DFT results

Compound, Space group, Case, Method, Remark, Result, observed
Mn2Ta2O7, Fd-3m, +0.8% biaxial strain in the (001) plane, DFT-PBE, not the ground state, net spin moment 0.91 μ_B/atom, -
MgCo7O8, P3m1, +1.5% uniaxial strain along [0001], MACE-MPA-0 (machine-learned potential), not the ground state, energy difference ΔE with respect to the unstrained lattice 1.193 meV/atom; uniaxial normal stress (compression negative) 2.076 GPa, -
Sn2Ge5Si, R3m, -2% biaxial strain in the (0001) plane, MACE-MPA-0 (machine-learned potential), -, atomic volume 25.0 Å^3/atom, -
In8P6AsSb, Cm, -, DFT-PBE, -, minimum first-shell distance around In 2.551 angstrom; maximum distance from In to its first-shell neighbors 2.814 angstrom, -
orthorhombic SnTiPbSrO6, "Pmm2, orthorhombic", -3% equibiaxial strain in (001), DFT (LDA), -, maximum distance from Sr to its first-shell neighbors 3.122 angstrom; strain along the (001) plane normal 4.521 %, -
hexagonal ordered Ir2Ge0.5Si0.5, "P-6m2, hexagonal", -, PW91, -, atomic volume 14.4 Å^3/atom, -
trigonal AlGaInSb3, "P3m1, trigonal", "ε = +2.25% along [1-100], all other strain components zero", DFT-PBEsol, -, mean NN distance 2.695 angstrom; minimum first-shell distance around Sb 2.669 angstrom; maximum distance from Sb to its first-shell neighbors 2.824 angstrom, -
trigonal ordered InSe0.75S0.25, "P3m1, trigonal", -, PBEsol+D3, -, enthalpy of formation -0.55 eV atom⁻¹, -
Al4P2AsSb, P-42m, -, DFT (LDA), -, bulk elastic modulus 75 GPa, -
GaAs (gallium arsenide), -, nanosheet, PET-OMAD-S (machine-learned potential), without LO-TO splitting, highest optical phonon frequency at Γ 312 cm⁻¹, -
ZrSiC2, P3m1, at 6 GPa, HSE06@PBE, "doubtful: the step to a band edge, which was taken from another method's bands, may not hold here", theoretical bandgap energy 0.64 eV, -
monoclinic Ni2CoCrB4, "Pm, monoclinic", -, SevenNet-l3i5 (machine-learned potential), -, lowest q = 0 optical phonon frequency ν_opt (minus sign if imaginary) 133.3 cm⁻¹, -
zinc-blende indium nitride, -, -, PET-MAD-S 1.6 (machine-learned potential), -, atomic volume 15.6 Å^3/atom, InN (P63mc): volume = 15.39 Å³/atom (diffraction)
trigonal Ga2InPAs2, "P3m1, trigonal", -, DFT (LDA), -, G_VRH 39.07 GPa; Young's modulus E in the Hill approximation 99.07 GPa; c11 127.4 GPa; c12 43.88 GPa; c13 37.78 GPa; c33 146.6 GPa, -
rhombohedral Hf3Si3N8, "R3, rhombohedral", +1.5% [1-100] uniaxial strain, DFT (LDA), "doubtful: the k-points may have missed a band edge, or a crossing of bands", theoretical bandgap energy 2.64 eV, -
HfMoN2, P-6m2, -, DFT-PBE, -, lattice constant a 2.981 angstrom; lattice constant c 11.48 angstrom; density 11.37 g/cm^3; mean NN distance 2.234 angstrom; minimum first-shell distance around Hf 2.259 angstrom; maximum distance from Hf to its first-shell neighbors 2.268 angstrom, -
tetragonal Na2K2OI2, "I4/mmm, tetragonal", -, DFT-PBEsol, -, enthalpy of formation -1.35 eV atom⁻¹, -
HfZrO4, Pmmn, "+3% uniaxial strain along [010], other dimensions held", DFT-PBEsol, -, energy difference ΔE with respect to the unstrained lattice 11.46 meV/atom; uniaxial normal stress (compression negative) 10.68 GPa, -
orthorhombic ordered Zr0.5Ti0.5O2, "Cmmm, orthorhombic", -0.8% equibiaxial strain in (100), DFT (LDA), -, theoretical bandgap energy 2.09 eV, "unstrained Zr0.5Ti0.5O2 (alloy, Pbcn): band gap = 3.65 eV (diffuse reflectance at room temperature)"
monoclinic CuMgO2, "Cm, monoclinic", -, rev-vdW-DF2, -, theoretical bandgap energy 0.00 eV, -
trigonal Sc2AlN3, "P-3m1, trigonal", -, DFT (r2SCAN), -, atomic volume 10.4 Å^3/atom, -
Pd3Au3Sn2, P-6m2, on the lattice of Ni3Au3Sn2, DFT-PBEsol, -, electronic density of states near the Fermi level (within about 0.2 eV) 0.366 states/eV per atom, -
NiBrI, R3m, -, rev-vdW-DF2, -, maximum spin magnetic moment on a single atom 1.232 Bohr magnetons, -
trigonal Ni2Ir3CoSi3, "P3m1, trigonal", -, MACE-MPA-0 (machine-learned potential), -, atomic volume 13.9 Å^3/atom, -